Simulation summary

Within DFT-PBE, rhombohedral ordered In0.5Al0.5Sb in R3m (on the lattice of GaAlSb2) is found to have a shear modulus (Hill average) of 23.80 GPa, a Young's modulus (Hill average) of 63.66 GPa, an elastic constant C11 of 101.8 GPa, an elastic constant C12 of 49.01 GPa and an elastic constant C13 of 44.09 GPa.
Within GLLB-SC, monoclinic InGaS3 in C2/m (+2% biaxial strain in the (100) plane, other dimensions held) is found to have a calculated smallest direct gap of 1.520 eV. Experiment gives unstrained InGaS3 (P61) a band gap of 2.73 eV (imaging spectroscopic ellipsometry).